NbTi<sub>3</sub>Li<sub>2</sub>O<sub>8</sub> (P4<sub>3</sub>32) was studied in PBEsol, where its bulk modulus equals 134 GPa.

Pd<sub>3</sub>Mo (R-3m) was studied in PBEsol, where its DOS near E<sub>F</sub> (about ±0.2 eV) equals 1.055 states/eV per atom, its average Fermi velocity equals 3.744 10⁵ m/s, its VRH shear modulus G equals 66.17 GPa, its E<sub>Hill</sub> equals 180.7 GPa, its elastic stiffness c11 equals 326.2 GPa and its elastic stiffness c12 equals 219.0 GPa.

Co<sub>3</sub>NbTi<sub>2</sub> (Amm2) was studied in PBEsol, where its cell length a equals 4.244 Å, its b-axis length equals 2.693 Å, its unit-cell parameter c equals 13.91 Å, its ρ equals 7.636 g cm⁻³ and its average nearest-neighbor distance equals 2.481 Å.

Within LDA, PtHfS<sub>3</sub>Te (P3m1) (remark: doubtful: it includes the strain energy of another functional's geometry) is found to have an E<sub>form</sub> of -1.0 eV/atom.

Within r2SCAN, InMg<sub>2</sub>SrGe (I4mm) (under 1.5 GPa pressure) is found to have a cell length a of 4.524 Å, a unit-cell parameter c of 12.04 Å, a ρ of 4.363 g cm⁻³, an average nearest-neighbor distance of 2.858 Å, a shortest Mg nearest-neighbour distance of 2.748 Å and a longest center-to-vertex distance in the Mg coordination polyhedron of 3.199 Å.

Within PET-OMat-S (machine-learned potential), AlCo<sub>3</sub>MoNb<sub>3</sub> (P-6m2) is found to have an elastic stiffness c11 of -442.3 GPa, an elastic stiffness c12 of 796.0 GPa, an elastic stiffness c13 of 147.8 GPa, an elastic stiffness c33 of 266.1 GPa and an elastic stiffness c44 of 15.58 GPa.

MnCo2Ir2ZnGa2 (P4mm) was studied in HSE06, where its DOS near E<sub>F</sub> (about ±0.2 eV) equals 0.291 states/eV per atom, its spin polarization near the Fermi level equals -24.64 % and its largest local magnetic moment (spin contribution) equals 3.974 μ_B.

K5CuP2 (R-3m) was studied in HSE06, where its electron effective mass equals 0.25 mₑ.

Within SCAN, SnZnNb<sub>4</sub>C<sub>2</sub> (P-6m2) is found to have a DOS near E<sub>F</sub> (about ±0.2 eV) of 0.501 states/eV per atom.

Pd<sub>5</sub>Co (C2/m) was studied in LDA, where its DOS near E<sub>F</sub> (about ±0.2 eV) equals 1.393 states/eV per atom, its spin polarization near the Fermi level equals -46.61 % and its largest local magnetic moment (spin contribution) equals 2.086 μ_B.

In2Cu2BiSb (P-4m2) was studied in r2SCAN, where its cell length a equals 4.608 Å, its unit-cell parameter c equals 6.485 Å, its ρ equals 8.290 g cm⁻³, its average nearest-neighbor distance equals 2.800 Å, its shortest In nearest-neighbour distance equals 2.764 Å and its longest center-to-vertex distance in the In coordination polyhedron equals 3.258 Å.

A15 Mo<sub>3</sub>Ge (under 3 GPa pressure) was studied in r2SCAN, where its DOS near E<sub>F</sub> (about ±0.2 eV) equals 0.492 states/eV per atom.

ordered Cs<sub>0.5</sub>Rb<sub>1.5</sub>PdH<sub>4</sub> (P-4) (under 2 GPa pressure) was studied in SCAN, where its computed smallest direct gap equals 3.333 eV.

WSi (P213) was studied in PBEsol, where its E<sub>form</sub> equals -0.3 eV/atom.

table salt (R3m) (-1.5% (11-20) biaxial strain) was studied in PBEsol, where its atomic volume equals 29 Å^3/atom. When unstrained NaCl (Fm-3m) is measured, the volume is 22.43 Å³/atom (diffraction).

Within PET-OMat-S (machine-learned potential), Cr<sub>2</sub>TaTiC<sub>4</sub> (R-3m) is found to have an E<sub>form</sub> of -0.3 eV/atom.

ordered In<sub>0.6</sub>Al<sub>0.4</sub>P<sub>0.8</sub>As<sub>0.2</sub> (Imm2) was studied in PBEsol, where its polycrystalline shear wave velocity equals 2.923 km/s, its Debye temperature derived from elastic moduli equals 337.6 K and its m<sub>h</sub>* (harmonic average over directions) equals 0.204 mₑ.

4H-zinc sulphide (+1% biaxial strain parallel to (11-20), zero out-of-plane strain) was studied in evGW@r2SCAN, where its computed VBM–CBM gap equals 3.9 eV. In the lab, unstrained ZnS (4H, P63mc) shows a band gap of 3.85 eV.

C<sub>26</sub>H<sub>16</sub>Te<sub>2</sub> (P2/c) was studied in r2SCAN+D4, where its m<sub>h</sub>* (harmonic average over directions) equals 2.266 mₑ.

Within r2SCAN, Cu<sub>2</sub>Au<sub>2</sub>O<sub>3</sub> (I4<sub>1</sub>/amd) (remark: doubtful) is found to have a magnetic moment of 0.3 μB per atom.

Mg6S5Se (C2/m) was studied in PBEsol, where its m<sub>h</sub>* (harmonic average over directions) equals 0.463 mₑ, its VRH shear modulus G equals 52.93 GPa, its E<sub>Hill</sub> equals 129.0 GPa, its VRH Poisson's ratio equals 0.218 and its v<sub>L</sub> (polycrystal) equals 7.009 km/s.

Within PET-OMat-S (machine-learned potential), Co5Cu2Al7 (Cmmm) is found to have a bulk modulus of 154 GPa.

Within LAK, Sn3O4 (P21/c) (-0.75% uniaxial strain along [001]) is found to have an electron effective mass of 0.52 mₑ.

Within LDA, Mn7Ni (Im-3m) is found to have a computed VBM–CBM gap of 0.0 eV.

Within rev-vdW-DF2, VTi<sub>2</sub>S<sub>3</sub>Se<sub>3</sub> (Cm) is found to have a DOS near E<sub>F</sub> (about ±0.2 eV) of 0.435 states/eV per atom, a spin polarization near the Fermi level of 54.39 % and a largest local magnetic moment (spin contribution) of 0.900 μ_B.

Within r2SCAN, AgBaAsS<sub>4</sub> (I-4) is found to have a computed VBM–CBM gap of 2.0 eV.

Within HSE06, CuCoMg<sub>2</sub>O<sub>6</sub> (R3) (keeping the Mg<sub>2</sub>IrCuO<sub>6</sub> lattice) (remark: doubtful) is found to have a computed VBM–CBM gap of 0.0 eV.

strontium stannate (P4/mbm) (keeping the CaSnO<sub>3</sub> lattice) was studied in WC, where its computed VBM–CBM gap equals 2.1 eV. In the lab, unstrained SrSnO3 (Pnma) shows a band gap of 4.1 eV.

RbFr<sub>3</sub>BrCl<sub>3</sub> (Amm2) was studied in HSE06, where its computed VBM–CBM gap equals 5.3 eV.

ErSb<sub>2</sub>O<sub>4</sub>Cl (P4/mmm) was studied in TASK, where its largest local magnetic moment (spin contribution) equals 2.852 μ_B.

CoScBC (Pm) (100% unlike-species pairs, Pm ordering) was studied in HSE06, where its computed VBM–CBM gap equals 0.0 eV.

Within PET-OMat-S (machine-learned potential), Os<sub>2</sub>Ba<sub>2</sub>O<sub>7</sub> (Fd-3m) is found to have a VRH shear modulus G of 70.24 GPa, an E<sub>Hill</sub> of 183.9 GPa, an elastic stiffness c11 of 226.7 GPa, an elastic stiffness c12 of 127.2 GPa, an elastic stiffness c44 of 88.52 GPa and a VRH Poisson's ratio of 0.309.